## HfRhCuZn (#216)
r2SCAN results
V/N: 15.0 Å3/atom

## RbAg3Se2 (C2/m)
HSE06 results
V/N: 25.8 Å3/atom
measured: volume = 24.75 Å³/atom (diffraction)

## BeAg2SnS4 (#121)
r2SCAN results
V/N: 21.1 Å3/atom

## Sn2Te3S (#42)
r²SCAN+D3(BJ) results
V/N: 34.2 Å3/atom

## Ag2Zn2TeO6 (#12)
PBEsol results
V/N: 13.9 Å3/atom

## K5Na3O4 (#44)
SevenNet-0+D3(BJ) (machine-learned potential) results
V/N: 21.1 Å3/atom

## Ti2Mo2Se7Te (#6)
r²SCAN+rVV10 results
V/N: 21.8 Å3/atom

## Li2AgPSe4 (#121)
r2SCAN results
V/N: 23.2 Å3/atom

## CoCu6 (#148)
MACE-MPA-0 (machine-learned potential) results
V/N: 11.9 Å3/atom

## Ba4Cd2AsP3 (#8)
PBEsol results
V/N: 30.2 Å3/atom

## Mg6Pd2Zn (#164)
PET-OMAD-S (machine-learned potential) results
V/N: 17.5 Å3/atom

## Sc2BiSbO8 (#65)
SevenNet-0 (machine-learned potential) results
V/N: 12.8 Å3/atom

## BeZnGe2N4 (#40)
HSE06 results
V/N: 10.3 Å3/atom

## ZrTiAu2In4 (Cmmm)
SOGGA results
V/N: 19.2 Å3/atom

## MgAgPdZn (#47)
SG4 results
V/N: 15.4 Å3/atom

## BaCaPt (#129)
PBEsol results
V/N: 29.9 Å3/atom

## CuTiGe (#62)
PET-MAD-S 1.6 (machine-learned potential) results
V/N: 14.4 Å3/atom

## Mg3SeS2 (#6)
MS1 results
V/N: 24.0 Å3/atom

## ZrNb5Ir2 (P-4m2)
PET-MAD-S 1.6 (machine-learned potential) results
V/N: 17.5 Å3/atom

## Zr2B (#160)
PBEsol results
V/N: 16.5 Å3/atom

## NbPtGe (#62)
PET-OMat-S (machine-learned potential) results
V/N: 16.3 Å3/atom

## BaPdGe2 (R-3m)
MACE-MPA-0 (machine-learned potential) results
V/N: 24.5 Å3/atom

## Pt3Zn2O8 (#12)
r2SCAN results
V/N: 11.6 Å3/atom

## In2Ga2S3Se (#8)
r²SCAN+D3(BJ) results
V/N: 24.7 Å3/atom